{"compound": "Ir4CaLiGe4", "space_group": "P4/mmm", "method": "r2SCAN", "total magnetic moment per atom [Bohr magnetons per atom]": 0.00}
{"compound": "FeIrO4", "space_group": "Cmmm", "method": "r2SCAN", "calculated density [g/cm³]": 8.24, "ΔE vs. competing phases [meV/atom]": 1, "cohesive energy per atom [eV atom⁻¹]": 5.05, "N(EF) [per eV per atom]": 0.15}
{"compound": "kesterite ZnAg2SiS4", "method": "an optimally tuned hybrid (PBE-based, with a spin-orbit correction)", "calculated difference between the minimum direct gap and the fundamental gap with the optimally tuned hybrid functional [eV]": 0.16}
{"compound": "InZnFe6N2", "space_group": "C2/m", "method": "r²SCAN+rVV10", "shear modulus of elasticity [GPa]": 77, "elastic modulus (E) [GPa]": 200}
{"compound": "Zr3Y2Ge4", "space_group": "P21/c", "method": "r²SCAN+rVV10", "bulk elastic modulus [GPa]": 111}
{"compound": "MgCu2Sr2O2S2", "space_group": "I4/mmm", "method": "derived from HSE06, and from the study of doping limits (r²SCAN, against HSE06's band edges)", "doping-limit window width [eV]": 0.97}
{"compound": "AlHg2CuSe4", "space_group": "I-4", "method": "HSE06", "calculated smallest valence-to-conduction band separation at the same k-point [eV]": 0.88, "calculated band gap including spin-orbit coupling [eV]": 0.79}
{"compound": "Al2GaN3", "space_group": "Cmc21", "system": "(1 0 0) surface", "method": "r2SCAN", "specific surface energy [J/m2]": 2.25}
{"compound": "NbBiO4", "space_group": "Cmc21", "method": "HSE06", "calculated smallest valence-to-conduction band separation at the same k-point [eV]": 3.93, "observed": "NbBiO4 (P-1): optical gap 3.36 eV (at an unstated temperature, by diffuse reflectance, on a polycrystal)"}
{"compound": "Ca2SnO4", "space_group": "Pbam", "system": "neutral O vacancy, O-rich", "method": "r2SCAN", "E_f [eV]": 4.94}
{"compound": "Sn4Co8Y3", "space_group": "P63mc", "method": "r2SCAN", "E_f [eV atom⁻¹]": -0.27}
{"compound": "wurtzite ZnSe", "space_group": "P63mc", "system": "Li_Zn", "method": "a hydrogen-like model (on r²SCAN's band mass)", "remark": "a hydrogen-like estimate", "ionisation energy of the defect's deepest level with respect to the closer band edge [eV]": 0.11, "acceptor transition level relative to the valence band maximum [eV]": 0.11}
{"compound": "Ga3Pt8La3", "space_group": "Immm", "system": "(1 2 3) surface", "method": "r²SCAN+rVV10", "workfunction [eV]": 3.97}
{"compound": "NdGa", "space_group": "Cmcm", "method": "PBEsol", "E_f [eV atom⁻¹]": -0.60}
{"compound": "CuWTi", "space_group": "P4/nmm", "system": "(1 0 3) surface", "method": "r2SCAN", "specific surface energy [J/m2]": 2.60}
{"compound": "ordered In0.875Ga0.125As", "space_group": "P-4m2", "system": "(1 0 0) surface", "method": "HSE06, as a correction to r²SCAN+rVV10", "IP (HSE06) [eV]": 5.15, "electron affinity χ of the lowest-energy surface calculated with HSE06 [eV]": 4.47}
{"compound": "Hf2B", "space_group": "R-3m", "method": "r2SCAN", "E_f [eV atom⁻¹]": -0.38}
{"compound": "ordered ScSe0.25S0.75", "space_group": "Cmmm", "method": "r2SCAN", "bulk elastic modulus [GPa]": 100}
{"compound": "Cs10As2S8ICl3", "space_group": "Cm", "method": "HSEsol", "E_f [eV atom⁻¹]": -1.29}
{"compound": "Cs7MnPd4I24", "space_group": "Cm", "method": "HSEsol", "calculated density [g/cm³]": 5.20, "ΔE vs. competing phases [meV/atom]": 45}
{"compound": "RhCaSr2", "space_group": "Pnma", "method": "r2SCAN", "cell volume per atom [Å^3/atom]": 34.5}
{"compound": "ScTaC", "space_group": "Pmmn", "method": "r²SCAN+rVV10", "calculated density [g/cm³]": 8.61, "ΔE vs. competing phases [meV/atom]": 11, "cohesive energy per atom [eV atom⁻¹]": 7.40, "N(EF) [per eV per atom]": 0.31}
{"compound": "Mo3S3I", "space_group": "R-3", "system": "neutral Va_Mo", "method": "r²SCAN+rVV10", "ΔM_tot per vacancy [μB]": 0.00}
{"compound": "PdY3Ge3", "space_group": "C2/m", "method": "r2SCAN", "surface energy γ of the lowest-energy face in its most stable termination [J/m2]": 1.00}